We ran r2SCAN on Hg6Si2O7 (space group C2/m) and found that its density is 8.90 g/cm³, its energy above competing phases is -37 meV/atom and its cohesive energy is 3.54 eV/atom. Experiment gives it a density of 9.4 g/cm³ (edgarbaileyite, directly measured). We ran Boltzmann equation in r2SCAN, with S's mass set to 79 on Cu<sub>2</sub>CdSnSe<sub>3</sub>S (space group Cm, no. 8) (temperature: 300, mass of: S, mass: 79.0) and found that its mean width of the phonons, as a share of their frequency, at 300 K by the Boltzmann equation in r2SCAN, with one element's mass changed is 4.33 %, its share of the lattice thermal conductivity that is tunnelling between modes at 300 K by the Boltzmann equation in r2SCAN, with one element's mass changed is 2.65 %, its share of the heat-carrying phonons' scattering that is by four-phonon collisions at 300 K by the Boltzmann equation in r2SCAN, with one element's mass changed is 16.9 % and its free path beyond which half of the heat is carried at 300 K by the Boltzmann equation in r2SCAN, with one element's mass changed is 168.3 nm. When the (210) facet of NaCs2SbCl6 double perovskite is calculated with r2SCAN+rVV10, the surface energy is 0.3 J/m2. We ran r2SCAN on TiV<sub>3</sub> (space group Fm-3m, no. 225) and found that its volume is 15 Å³/atom. When BiZn<sub>2</sub>VO<sub>6</sub> (space group P-1, no. 2) is calculated with HSE06, the calculated least direct gap is 4.07 eV. In experiments on it, the band gap is 2.4 eV (powder, diffuse reflectance). We ran Boltzmann equation in r2SCAN+rVV10, with S's mass set to 79 on BaCu<sub>2</sub>GeS<sub>4</sub> (space group P3<sub>1</sub>21, no. 152) (temperature: 300, mass of: S, mass: 79.0) and found that its share of the lattice thermal conductivity that is tunnelling between modes at 300 K by the Boltzmann equation in r2SCAN, with one element's mass changed is 13.00 %, its share of the heat-carrying phonons' scattering that is by four-phonon collisions at 300 K by the Boltzmann equation in r2SCAN, with one element's mass changed is 6.0 %, its free path beyond which half of the heat is carried at 300 K by the Boltzmann equation in r2SCAN, with one element's mass changed is 54.7 nm, its lattice thermal conductivity along a at 300 K by the Boltzmann equation in r2SCAN, with one element's mass changed is 1.81 W/(m K), its lattice thermal conductivity along b at 300 K by the Boltzmann equation in r2SCAN, with one element's mass changed is 1.81 W/(m K) and its lattice thermal conductivity along c at 300 K by the Boltzmann equation in r2SCAN, with one element's mass changed is 1.77 W/(m K). When Gd2Ni2Cl (space group P-6m2) (temperature: 300, mass of: Cl, mass: 1.0) is calculated with Boltzmann equation in r2SCAN+rVV10, with Cl's mass set to 1 (remark: without scattering by electrons or spins; metallic, and in good metals electrons carry most of the heat; the lattice part leaves out scattering by electrons, so may be too high), the lattice thermal conductivity along b at 300 K by the Boltzmann equation in r2SCAN, with one element's mass changed is 3.95 W/(m K) and the lattice thermal conductivity along c at 300 K by the Boltzmann equation in r2SCAN, with one element's mass changed is 1.91 W/(m K). When Rb2HgSnSe4 (space group I-42m) is calculated with AMSET without the carriers' screening of phonons (r2SCAN's bands fitted to HSE06's, with spin-orbit coupling), the mobility of electrons at 900 K by AMSET is 10 cm²/(V s), the peak power factor with electrons at 900 K by AMSET is 7.4 μW/(cm K²), the Seebeck coefficient with 10¹⁹ electrons per cm³ at 900 K by AMSET is -413 μV/K, the peak figure of merit with electrons at 900 K for an assumed lattice is 0.53, the mobility of electrons at 900 K by AMSET along the second-best axis is 7 cm²/(V s) and the rate at which polar phonons scatter electrons in the pure crystal at 900 K is 362.2 per ps. When CuMg<sub>2</sub>V<sub>2</sub>O<sub>8</sub> (space group P-1, no. 2) is calculated with r2SCAN+U, the density is 3.59 g/cm³. We ran at 0 K, r2SCAN+rVV10 on BiSb3S6 (space group Pmn21) and found that its largest clamped Pockels coefficient r is 7.06 pm/V, its largest clamped n³r is 351.3 pm/V and its clamped n³r over the permittivity along the field in the best direction is 4.93 pm/V. We ran r2SCAN on Mg<sub>2</sub>Ru<sub>3</sub>O<sub>8</sub> (space group C2/m, no. 12) and found that its density is 5.55 g/cm³, its energy above competing phases is 104 meV/atom and its cohesive energy is 5.10 eV/atom. We ran r2SCAN on delafossite CuGaO2 (space group R-3m) and found that its density is 6.30 g/cm³, its energy above competing phases is -12 meV/atom and its cohesive energy is 4.61 eV/atom. Experimentally, it has a density of 6.034 g/cm³ (X-ray). We ran HSE06 with spin-orbit coupling on KSbS<sub>2</sub> (space group C2/c, no. 15) and found that its calculated band gap is 2.1 eV. In the lab, it shows a band gap of 1.67 eV (polycrystal, 300 K, database entry flagged as not calculated). When ScAlCO (space group P6<sub>3</sub>mc, no. 186) is calculated with Slack's formula on r2SCAN's elastic constants, the lattice thermal conductivity at 300 K by Slack's formula is 54.58 W/(m K). When BaSnS<sub>3</sub> (space group Pnma, no. 62) is calculated with phonons at Γ and the response to a field (r2SCAN+rVV10), the static permittivity, as AMSET was given it is 15.7 and the polar phonon's effective energy is 31 meV. When the (001) surface of Zr3Ga5 (space group Cmcm) is calculated with r2SCAN, the surface energy is 1.7 J/m2.